Calculated properties

compound & space group & system & expt. & functional & result \\
\hline
In5GaP3As3 & P31m & - & - & PET-OMat-S (machine-learned potential) & polycrystalline P-wave velocity 4.337 km/s; polycrystalline shear wave velocity 2.432 km/s; Debye temperature from elastic wave velocities 268.6 K \\
alpha-cristobalite SiO$_{2}$(001) slab & P4$_{1}$2$_{1}$2 & 6.9-Å-thick slab & bulk SiO2 (P42/mnm): optical gap = 8.75 eV (single crystal, 290 K, optical absorption threshold) & LDA & calculated minimum direct energy gap 3.581 eV \\